DFT results

1. SrCaO2 in P4/mmm, (110) surface, 12.4 Å film: HSE06 theoretical min. direct gap 3.653 eV
2. Zr₆N₅ in C2/m, no. 12: PBEsol cell volume per atom 12.9 Å^3/atom
3. Sc₆Te₅BrS₆ in P1̄, no. 2, well-separated dopants: PET-OMat-S (machine-learned potential) defect pairing energy (negative when pairing is favourable) 0.000 eV
4. Hf₂SnS₅Se, substitutional Zr impurity at the Hf site (next to 6 S) in a sheet, 1 of 6 replaced: PBEsol ionisation energy 6.23 eV
5. (010)-oriented SrNiF₄ surface in Cmc2₁, no. 36, slab thickness = 21.5 Å: HSE06 (remark: not the ground state) ionisation energy 7.77 eV
6. ZrCuAl in P6̄2m, no. 189: PBEsol lowest Γ-point phonon frequency excluding acoustic modes (imaginary reported as negative) 133.0 cm⁻¹
7. SnSi3 in P-4m2: r²SCAN unit cell dimension a 4.037 Å, lattice parameter c 17.26 Å
8. Ba2ZrSnO6 in Fm-3m: evGW@r²SCAN theoretical largest spacing between adjacent energy levels near the Fermi level 6.494 eV, theoretical E_gap (HOMO-LUMO) 6.494 eV; vs observed: BaZr0.5Sn0.5O3 (alloy, Pm-3m): band gap = 4.2 eV (UV-vis diffuse reflectance at room temperature)